Simulation summary

Crystal  Symmetry  Case  Theory  Remark  Result  lab value
beta-Si3N4  P63/m  -  DFT-PBEsol  -  lowest optical phonon at the zone centre (negative if imaginary) 174.1 cm⁻¹; mean electronic relative permittivity 4.311; long-wavelength refractive index (mean over directions) 2.076; birefringence (extraordinary less ordinary index) 0.019  electronic permittivity 4, refractive index 2.05 (β, at 589 nm, in the basal plane)
ZrTi3Si4  Pmmm  +2% uniaxial strain along [100], other dimensions held  DFT-PBEsol  -  density of states within about 0.2 eV of the Fermi level 0.580 states/eV per atom; energy relative to the unstrained cell 3.457 meV/atom; uniaxial stress, positive in tension 3.921 GPa  -
GeBi2Se2Te2  -  sheet  DFT (LDA)  doubtful  electron affinity 5.2 eV  -
Fe9PtPd2  No. 123  -  DFT-PBEsol  -  net magnetic moment 2.1 μB/atom  -
In3GaP4  No. 160  -  DFT-r2SCAN  -  formation energy -0.4 eV/atom  -
SnSi2O6  No. 5  -  SevenNet-l3i5 (machine-learned potential)  -  volume 15 Å³/atom  -
LiCa2Mg  No. 225  -1.5% (001) biaxial strain, out-of-plane dimension fixed  DFT-PBE  -  computed band gap 0.0 eV  -
LuNbO4  No. 115  under an applied pressure of 10 GPa  DFT-r2SCAN  -  volume 11 Å³/atom  -
PbMgSSe  No. 123  -  DFT (LDA)  doubtful; without LO-TO splitting  highest zone-center phonon frequency 174 cm-1  -
HfTiC2  No. 166  -  DFT (LDA)  doubtful: it includes the strain energy of another functional's geometry  formation energy -0.9 eV/atom  -
PbZrS3  Pnma  -2.4% biaxial strain in the (010) plane  DFT-PBE  -  computed smallest direct gap 1.256 eV  -
Co2AgPd  No. 10  -0.5% [001] uniaxial strain  PET-OMat-S (machine-learned potential)  -  energy relative to the unstrained cell 0.175 meV/atom; uniaxial stress, positive in tension -0.795 GPa  -
Mg2PCl  R3m  -  DFT-PBEsol  -  elastic constant C33 30.82 GPa; elastic constant C44 10.38 GPa; Poisson's ratio (Hill average) 0.347; longitudinal speed of sound in a polycrystal 4.990 km/s; transverse speed of sound in a polycrystal 2.415 km/s; elastic Debye temperature 277.1 K  -
ZrSiC2  R3m  -  r²SCAN0  -  computed smallest direct gap 2.590 eV  -
α-Ti  No. 194  +1% equibiaxial strain in (0001)  DFT-r2SCAN  without LO-TO splitting  highest zone-center phonon frequency 180 cm-1  -
spinel ZnIn2O4  Fd-3m  -  DFT-PBEsol  -  density 6.688 g/cm³; mean distance to the nearest neighbour 2.068 Å; lattice constant a 8.934 Å; mean distance from the In site to its 6 nearest neighbours 2.184 Å  -